Q: What does r²SCAN+rVV10 give for GaSiTe3 (space group P-31m, No. 162)?
A: The Ga-site Vzz is -0.24 ×10²¹ V/m², the Ga-site field-gradient asymmetry parameter is 0.00, the magnitude of CQ(Ga) is 1.01 MHz, the position of the highest-frequency peak in the gallium NQR spectrum is 0.503 MHz, the Si-site Vzz is -2.66 ×10²¹ V/m² and the Si-site field-gradient asymmetry parameter is 0.00.

Experimentally, BaAl2O4 (P63) has a Debye temperature of 428 K (polycrystal, calorimetric, relaxation calorimetry).
Task: estimate the r2SCAN result for BaAl2O4 (space group P6322).
Answer: K/μ 2.35, longitudinal wave velocity 6.02 km s⁻¹, transverse elastic wave velocity vt 3.13 km s⁻¹, mean acoustic wave velocity 3.51 km s⁻¹, θ_Debye 424 K and lower limit of lattice thermal conductivity 1.1 W/m·K

Q: What does r2SCAN give for Ca5MgZn6 (space group Immm, No. 71)?
A: The n(Zn 3d) per atom summed over filled states is 10 and the zinc 3d band centre (filled states only, Fermi level at zero) is -7.21 eV.

Q: What does r2SCAN give for Rh3IrPt12 (space group P4/mmm, No. 123) (remark: metallic, and in good metals electrons carry most of the heat)?
A: The K/μ is 3.02, the longitudinal wave velocity is 4.33 km s⁻¹, the transverse elastic wave velocity vt is 2.08 km s⁻¹, the mean acoustic wave velocity is 2.34 km s⁻¹, the θ_Debye is 282 K and the lower limit of lattice thermal conductivity is 0.78 W/m·K.

Q: What does r2SCAN give for SrMgCuSn2 (space group I-4m2, No. 119)?
A: The heat of formation is -0.40 eV per atom.

Task: estimate the r²SCAN+U result for Rb2ScNp3O12 (space group C2/m, No. 12).
Answer: average volume per atom 17.8 A^3/atom

Task: estimate the r²SCAN+U result for Co2Nb2O7 (space group C2/m, No. 12).
Answer: conduction-band density-of-states effective mass 3.8 m_0, 300 K effective density of conduction-band states NC 1.8e+20 cm^-3, separation between the lowest conduction band and the next one of the same spin 0.06 eV, effective mass of a hole (m*h) 6.8 m_0, effective hole mass for density of states calculations 7.4 m_0 and Nv at 300 K 5.1e+20 cm^-3

Q: What does r²SCAN+rVV10 give for Tl2CdU2Se6 (space group C2/m)?
A: The Tl-site Vzz is -6.82 ×10²¹ V/m², the Tl-site field-gradient asymmetry parameter is 0.06, the Cd-site Vzz is -3.60 ×10²¹ V/m² and the Cd-site field-gradient asymmetry parameter is 0.38.

Task: estimate the r2SCAN result for SrPtZn6 (space group P4/mmm).
Answer: Drude plasma frequency 5.69 eV, RMS Fermi velocity 7.24 ×10⁵ m/s, electrical resistivity times electron MFP 11.6 ×10⁻¹⁶ Ω m², min. plasma freq. 4.93 eV, maximum plasma frequency 6.04 eV and ρλ product along the best axis 10.2 ×10⁻¹⁶ Ω m²

Q: What does r²SCAN+U give for CaNiP2O7 (space group P-1, No. 2)?
A: The magnetic moment per atom is 0.00 μB per atom.

Q: What does r2SCAN give for KSn(CO3)(PO4) (space group P2_1, No. 4)?
A: The K-site Vzz is -2.49 ×10²¹ V/m², the K-site field-gradient asymmetry parameter is 0.76, the magnitude of CQ(K) is 3.63 MHz, the position of the highest-frequency peak in the potassium NQR spectrum is 1.98 MHz, the Sn-site Vzz is -6.03 ×10²¹ V/m² and the Sn-site field-gradient asymmetry parameter is 0.40.

Task: estimate the r2SCAN result for HfNbN (space group P4/nmm, No. 129).
Answer: interband ε2 at 0.5 eV 56, interband ε2 at 0.75 eV 45, interband ε2 at 1 eV 42, interband ε2 at 1.25 eV 44, interband ε2 at 1.5 eV 26 and interband ε2 at 2 eV 12

Q: What does r²SCAN+rVV10 give for C10H12F6O6 (space group P2_1, No. 4)?
A: The average QTAIM atomic volume of C is 6.0 Å3, the average QTAIM atomic volume of H is 5.3 Å3, the average QTAIM atomic volume of O is 14.9 Å3 and the average QTAIM atomic volume of F is 14.8 Å3.

Task: estimate the r2SCAN result for Ca11Ga7 (space group Fm-3m, No. 225).
Answer: distance between nearest gallium atoms 2.66 Å, dNN(Ca–Ga) 3.11 Å and distance between nearest calcium atoms 3.60 Å

Q: What does r²SCAN+rVV10 give for CsTaPS6 (space group P2_1/c, No. 14)?
A: The theoretical lowest direct bandgap is 1.98 eV and the theoretical SOC-corrected band gap is 1.91 eV.

Q: What does r²SCAN+U give for Cs2Cu2NiF6 (space group C2/m, No. 12)?
A: The mh* (∥ a) is 20 m_0 and the hole effective mass along [010] is 45 m_0.

Q: What does r2SCAN give for WIr5Ga4 (space group P4/mmm, No. 123)?
A: The unscreened Drude plasma frequency ħω_p is 5.44 eV, the minimum principal-axis bare plasma energy ħω_p,min is 5.13 eV, the lowest-energy plasmon is 22.75 eV, the negative of the ratio of the real to the imaginary part of the permittivity at 633 nm is 0.08, the absorptance averaged over the solar spectrum in the opaque limit is 40 % and the daylight transmittance of a 10 nm film is 29 %.

Q: What does r2SCAN give for TlRu2(P2O7)2 (space group P-1, No. 2)?
A: The distance to the convex hull is 0.0 meV atom⁻¹, the E_coh per atom is 5.14 eV per atom, the ρ_calc is 4.71 g cm⁻³ and the ΔHf (incl. SOC) is -1.895 eV per atom.

Measurements on NaI (Fm-3m) find a bulk modulus of 16.1 GPa (295 K, average of room-temperature measurements in Landolt-Börnstein).
Task: estimate the r²SCAN+rVV10 result for NaI (space group Fm-3m).
Answer: K0 19 GPa

Task: estimate the r2SCAN result for Ho7Au2Te2 (space group C2/m, No. 12).
Answer: ε′(633 nm) -1.4 and imaginary part of the relative permittivity at 633 nm 13

Task: estimate the r2SCAN result for Sn (elemental tin) (space group I4/m, No. 87).
Answer: L* 94, redness (a*) 0.00, b* coordinate in CIELAB colour space 2 and chroma (C*ab) 2

Q: What does r2SCAN give for Zr6Fe7Al16 (space group Fm-3m)?
A: The average Bader charge of Zr is 1.18 e, the average Bader charge of Fe is -2.54 e and the average Bader charge of Al is 0.67 e.

Task: estimate the r2SCAN result for AgGaSeS (space group Cc, No. 9).
Answer: conduction-band density-of-states effective mass 0.15 m_0, 300 K effective density of conduction-band states NC 1.4e+18 cm^-3, energy offset of the second conduction band from the first 1.64 eV, effective mass of a hole (m*h) 0.67 m_0, effective hole mass for density of states calculations 0.84 m_0 and Nv at 300 K 1.9e+19 cm^-3

Q: What does r2SCAN give for Sc3AsSe2 (space group Immm, No. 71)?
A: The elastic stiffness constant C44 is 40.1 GPa, the elastic stiffness constant C55 is 80.4 GPa and the elastic stiffness constant C66 is 39.4 GPa.